formula & space group & case & functional & remark & result & observed \\
\hline
Co3Sn2S2 & R-3m & under biaxial strain of -1% in the (11-20) plane & GGA-PBEsol & - & density of states within about 0.2 eV of the Fermi level 0.478 states/eV per atom; spin polarisation near the Fermi level 36.72 %; largest spin moment on one atom 0.334 μB; energy relative to the unstrained cell 2.365 meV/atom; mean in-plane stress, positive in tension -2.386 GPa & unstrained Co3Sn2S2 (rhombohedral shandite-type, kagome Co layers, R-3m): ordered moment 0.32 μB (single crystal, for Co, 2 K, bulk magnetization) \\
Hf3TiN4 & Cmmm & +2% biaxial strain in the (100) plane & DFT-LDA & - & density of states within about 0.2 eV of the Fermi level 0.369 states/eV per atom & - \\
RhAuSn2 & P-3m1 & - & GGA-PBEsol & - & density of states within about 0.2 eV of the Fermi level 0.447 states/eV per atom; mean Fermi velocity 8.106 10⁵ m/s & - \\
ZrTe2 & P-3m1 & -0.5% biaxial strain in the (0001) plane & DFT-LDA & - & density of states within about 0.2 eV of the Fermi level 0.353 states/eV per atom; mean Fermi velocity 5.523 10⁵ m/s; energy relative to the unstrained cell 0.433 meV/atom; mean in-plane stress, positive in tension -0.475 GPa & - \\
Hf2CO & R-3m & - & GGA-PBE & - & density of states within about 0.2 eV of the Fermi level 0.260 states/eV per atom; mean Fermi velocity 7.010 10⁵ m/s & - \\
NiIn2Bi2 & I4mm & - & DFT-LDA & - & density of states within about 0.2 eV of the Fermi level 0.536 states/eV per atom & - \\
WHfO4 & Cmmm & under biaxial strain of -2.4% in the (001) plane & WC & - & density of states within about 0.2 eV of the Fermi level 0.764 states/eV per atom & - \\
TiReSe4 & P-6m2 & at a pressure of 0.5 GPa & PBE+D3(BJ) & - & density of states within about 0.2 eV of the Fermi level 0.688 states/eV per atom; spin polarisation near the Fermi level 23.66 %; largest spin moment on one atom 0.256 μB & - \\
SnCd4STe4 & R3m & - & rev-vdW-DF2 & - & density of states within about 0.2 eV of the Fermi level 0.248 states/eV per atom & - \\
PtNiSi & F-43m & - & WC & - & density of states within about 0.2 eV of the Fermi level 0.632 states/eV per atom; mean Fermi velocity 6.474 10⁵ m/s & - \\
Co5Pt3Ni2 & P4/mmm & - & GGA-PBE & - & density of states within about 0.2 eV of the Fermi level 1.281 states/eV per atom; spin polarisation near the Fermi level -71.56 %; largest spin moment on one atom 1.820 μB & - \\
Pb3SiO & Pm-3m & - & GGA-PBEsol & doubtful & density of states within about 0.2 eV of the Fermi level 0.219 states/eV per atom & - \\
PtNi3SiGe3 & Pm & - & SCAN & - & density of states within about 0.2 eV of the Fermi level 0.286 states/eV per atom & - \\
Ta2RhCoAl4 & R-3m & at a pressure of 12 GPa & WC & - & density of states within about 0.2 eV of the Fermi level 0.727 states/eV per atom; spin polarisation near the Fermi level 7.67 %; largest spin moment on one atom 1.100 μB & - \\
elemental silver & Im-3m & - & PBEsol+SOC & doubtful & density of states within about 0.2 eV of the Fermi level 0.299 states/eV per atom & - \\
Ti3WIrCu5 & Amm2 & at a pressure of 8 GPa & vdW-DF-C09 & - & density of states within about 0.2 eV of the Fermi level 0.653 states/eV per atom & - \\